Computed values

crystal	symmetry	case	observed	theory	remark	result
NH4CdCl3-type RbSnI3	-	-	volume = 41.84 Å³/atom (diffraction)	r²SCAN+rVV10	-	volume per atom 43 Å³ per atom
LiTiRuGa	F-43m	-	-	r²SCAN	the magnetic order is undecided	maximum local magnetic moment 0.44 μ_B; magnetization 0.12 T; absolute spin polarisation at the Fermi level 19 %; ferromagnetic stabilization energy relative to the lowest competing magnetic order 2.4 meV per magnetic atom
SmMnO3	R-3	-	-	r²SCAN+U	-	ΔEf -3.0 eV atom⁻¹
CuFeSiO4	I-4	-	-	r²SCAN+rVV10	-	mass per unit volume 4.09 g cm⁻³; energy above the convex hull of competing phases 143 meV atom⁻¹; crystal binding energy relative to isolated atoms 5.51 eV atom⁻¹
RbV2HTe2	P4/mmm	-	-	r²SCAN+rVV10	-	calculated minimum direct energy gap 0.51 eV
Cu2SiS3	Cmc21	-	Cu2SiS3 (Cc): band gap = 2.56 eV (powder)	HSE06	-	calculated band gap 2.5 eV
Rb2TlAlF6	Fm-3m	-	-	r²SCAN0	-	ΔEf -3.2 eV atom⁻¹
TlCaCl3	Cmcm	-	-	a fit to the RPA's screening (on r²SCAN's bands)	-	screening parameter 1.25 Å⁻¹
Cs3NiO2(O2)2	P-1	-	-	r²SCAN+U	the magnetic order is undecided	maximum local magnetic moment 0.77 μ_B; magnetization 0.15 T; ferromagnetic stabilization energy relative to the lowest competing magnetic order 0.0 meV per magnetic atom
SrAlBO4	Cc	-	-	HSE06	-	calculated band gap 6.2 eV
CrIr2Zn	P63/mmc	-	-	r²SCAN	-	mass per unit volume 15.20 g cm⁻³; energy above the convex hull of competing phases 84 meV atom⁻¹; crystal binding energy relative to isolated atoms 4.99 eV atom⁻¹; DOS(EF) 0.58 per eV per atom
Sr5CdSn3	P63/mcm	-	-	r²SCAN	-	mass per unit volume 4.77 g cm⁻³; crystal binding energy relative to isolated atoms 2.82 eV atom⁻¹; DOS(EF) 0.85 per eV per atom
MgHfO3	R3c	-	-	an optimally tuned hybrid with spin-orbit coupling	-	calculated band gap 7.9 eV
Ta4WReTe2	P4mm	-	-	r²SCAN+rVV10	-	mass per unit volume 14.25 g cm⁻³; energy above the convex hull of competing phases 136 meV atom⁻¹; crystal binding energy relative to isolated atoms 7.06 eV atom⁻¹; DOS(EF) 0.66 per eV per atom
As	Pmma	-	As (R-3m): cohesive energy = 69 kcal/mol; As (grey, rhombohedral, R-3m): density = 5.7 g/cm³	r²SCAN	-	mass per unit volume 4.52 g cm⁻³; energy above the convex hull of competing phases 20 meV atom⁻¹; crystal binding energy relative to isolated atoms 2.86 eV atom⁻¹
CaAs2O6	P-31m	-	-	HSE06	-	calculated minimum direct energy gap 6.09 eV
Sc3ZrAs3S	P4/mmm	-	-	r²SCAN	-	net magnetic moment μ 0.0 μB/atom
CsRb2Au3Bi2	R-3m	temperature: 300, doping: 20	-	r²SCAN with spin-orbit coupling	-	conductivity effective mass at an electron concentration of 10²⁰ cm⁻³ and 300 K 0.35 m_e; peak thermoelectric power factor (PF) for electrons at room temperature with a constant relaxation time of 10 fs 2.5 μW/(cm K²); n-type PF_max (best axis, 300 K, τ = 10 fs) 3.2 μW/(cm K²); hole m*_cond at p = 10²⁰ cm⁻³ and 300 K 0.78 m_e; power factor S²σ at optimal hole doping at room temperature for a relaxation time of 10 fs 18.7 μW/(cm K²); peak thermoelectric power factor (PF) for holes along the most favourable axis at room temperature with a constant relaxation time of 10 fs 20.8 μW/(cm K²)
ScCuGe	P63mc	-	-	r²SCAN	-	mass per unit volume 6.15 g cm⁻³; energy above the convex hull of competing phases -73 meV atom⁻¹; crystal binding energy relative to isolated atoms 4.64 eV atom⁻¹; DOS(EF) 0.12 per eV per atom
Ni2SiP	P212121	-	-	GGA-PBE	-	ΔEf -0.4 eV atom⁻¹
BaTi6S8	R-3	-	-	GGA-PBE	-	maximum local magnetic moment 0.34 μ_B; magnetization 0.11 T; absolute spin polarisation at the Fermi level 69 %; ferromagnetic stabilization energy relative to the lowest competing magnetic order 12 meV per magnetic atom
Sr2LaFe3O9	P-3c1	-	-	r²SCAN+U	-	net magnetic moment μ 0.0 μB/atom
tetragonal LaNbO4	-	-	LaNbO4 (C2/c): optical gap = 4.35 eV (from a fit that allows for excitons, at an unstated temperature, by diffuse reflectance, on a powder); LaNbO4 (monoclinic, C2/c): density = 5.906 g/cm³ (powder, X-ray density, XRD unit cell)	HSE06	-	calculated minimum direct energy gap 5.91 eV; mass per unit volume 5.81 g cm⁻³; energy above the convex hull of competing phases -84 meV atom⁻¹
HB3O5	P21/c	-	-	r²SCAN	-	mass per unit volume 1.83 g cm⁻³; energy above the convex hull of competing phases 17 meV atom⁻¹; crystal binding energy relative to isolated atoms 6.19 eV atom⁻¹